Task: estimate the revTPSS result for Pd3Sn [P-6m2].
Answer: average vF 4.028 10⁵ m/s

Q: What does AM05 give for FeCoNi2Si8 [Cm] (remark: doubtful: it includes the strain energy of another functional's geometry)?
A: The formation energy per atom is -0.54 eV/atom.

Q: What does DFT-r2SCAN give for a sheet of GeSc2Se2Te2 (remark: doubtful)?
A: The conduction band minimum below the vacuum level is 4.78 eV.

Q: What does PBE0@PBE give for antifluorite Li2S ((110) in-plane biaxial strain of +1.2%)?
A: The calculated smallest direct gap is 5.810 eV.

Task: estimate the PET-OMat-S (machine-learned potential) result for Hg3BN3 [P4/mmm] (remark: without LO-TO splitting).
Answer: highest phonon wavenumber at q = 0 (without LO–TO splitting) 1612 cm^-1

Q: What does PBE+D3(BJ) give for AuAlTeSe [Pmm2] (P = 6 GPa) (remark: doubtful)?
A: The minimum first-shell distance around Te is 2.704 Å.

Task: estimate the DFT-HSE06 result for Bi2O2Se [I4/mmm].
Answer: calculated smallest direct gap 2.235 eV

Task: estimate the SevenNet-l3i5 (machine-learned potential) result for CoNi2Si6 [I4/mmm] (-0.5% biaxial strain in the (110) plane).
Answer: E(ε) − E(0) 0.195 meV atom⁻¹ and mean in-plane normal stress in the tension-positive convention -0.469 GPa

Q: What does PET-OMat-S (machine-learned potential) give for Mg3SSe2 [I-4m2]?
A: The V/N is 25.6 Å^3/atom.

Q: What does DFT-PBEsol give for SnGe3O8 [Cmmm] (+2.4% [010] uniaxial strain)?
A: The orientationally averaged effective hole mass (harmonic average) is 1.404 m₀, the E(ε) − E(0) is 6.665 meV atom⁻¹ and the longitudinal stress in uniaxial tension (+) or compression (−) is 8.844 GPa.

Q: What does rSCAN give for PbCdTe2 [R-3m] (+2.4% uniaxial strain along [0001]) (remark: doubtful: the gap is so narrow that the bands may be crossed or inverted)?
A: The calculated smallest direct gap is 1.373 eV.

Q: What does DFT-PBE give for Zn2GeSiN4 [Pc] (-1% [001] uniaxial strain)?
A: The longest N–X distance (X = first-shell neighbor) is 2.076 Å and the average lateral strain is 0.271 %.

Task: estimate the optB88-vdW result for TaMo [Cmmm] ((001) in-plane biaxial strain of +0.8%).
Answer: density of states N(E) averaged over approximately EF ± 0.2 eV 0.704 states/eV per atom, average vF 6.722 10⁵ m/s, E(ε) − E(0) 1.968 meV atom⁻¹ and mean in-plane normal stress in the tension-positive convention 2.254 GPa

Task: estimate the PBE+U result for InFe3O6 [C2/m].
Answer: V/N 12.4 Å^3/atom

Task: estimate the DFT (LDA) result for CrNbTe4 [P2/m].
Answer: magnetic moment per atom 0.37 Bohr magnetons per atom

Q: What does WC give for K2PtSi2 [P-3m1]?
A: The V/N is 36.7 Å^3/atom.

Task: estimate the r2SCAN+D3(BJ)-ATM result for trigonal Te (biaxially strained by +2.4% in the (0001) plane, cell otherwise fixed).
Answer: calculated smallest direct gap 0.541 eV
Experimentally, unstrained Te (P3121) has a band gap of 0.33 eV (0 K).

Task: estimate the DFT (LDA) result for Cr2AlBi [P2_1].
Answer: density of states N(E) averaged over approximately EF ± 0.2 eV 1.101 states/eV per atom, electron spin polarization in an energy window around EF 28.25 % and maximum local spin moment 0.923 Bohr magnetons

Q: What does GFN1-xTB (tight binding) give for InGaN2 [R-3m] (remark: without LO-TO splitting)?
A: The highest phonon wavenumber at q = 0 (without LO–TO splitting) is 361 cm^-1.

Task: estimate the DFT-PBE result for Ni [Fm-3m].
Answer: density of states N(E) averaged over approximately EF ± 0.2 eV 1.544 states/eV per atom, average vF 3.012 10⁵ m/s, electron spin polarization in an energy window around EF -78.56 % and maximum local spin moment 0.650 Bohr magnetons
Measurements on it find an ordered moment of 0.6 μB (for Ni, reduced to saturation at 0 K).

Q: What does SevenNet-0 (machine-learned potential) give for RuNiGeSi [Pm]?
A: The V/N is 13.7 Å^3/atom.

Task: estimate the DFT-PBE result for Ga2AlNP2 [Imm2].
Answer: formation energy per atom -0.44 eV/atom

Q: What does DFT-r2SCAN give for BiInMn2O6 [R3]?
A: The maximum local spin moment is 4.280 Bohr magnetons.

Q: What does DFT-PBEsol give for K2TaBiO6 [P4/mmm]?
A: The V/N is 13.6 Å^3/atom.

Q: What does DFT-PBEsol give for TiSi2C3 [P3m1]?
A: The density of states N(E) averaged over approximately EF ± 0.2 eV is 0.343 states/eV per atom.

Q: What does SevenNet-l3i5 (machine-learned potential) give for TaCo2Al [P4/mmm] (remark: doubtful: it relaxed to a cell whose proportions differ from the given one's by over 8%)?
A: The formation energy per atom is -0.42 eV/atom.

Task: estimate the DFT (LDA) result for CsCuI3 [P6_3/mmc].
Answer: density of states N(E) averaged over approximately EF ± 0.2 eV 0.910 states/eV per atom

Q: What does optB88-vdW give for double perovskite Ba2MgWO6 [Fm-3m] (+1.6% biaxial strain in the (001) plane, other dimensions held)?
A: The calculated band gap is 2.69 eV.

Task: estimate the DFT-r2SCAN result for La2Ag3Cu3Al4 [Amm2] (+1.6% [010] uniaxial strain).
Answer: longest Ag–X distance (X = first-shell neighbor) 3.221 Å and average lateral strain -0.452 %

Q: What does DFT-r2SCAN give for Si2CGe [P-4m2]?
A: The density of states N(E) averaged over approximately EF ± 0.2 eV is 0.119 states/eV per atom.

Q: What does DFT-r2SCAN give for GeSn2C3 [P3m1]?
A: The density of states N(E) averaged over approximately EF ± 0.2 eV is 0.242 states/eV per atom.

Q: What does DFT-r2SCAN give for hexagonal Ni2In [P63/mmc]?
A: The formation energy per atom is -0.02 eV/atom.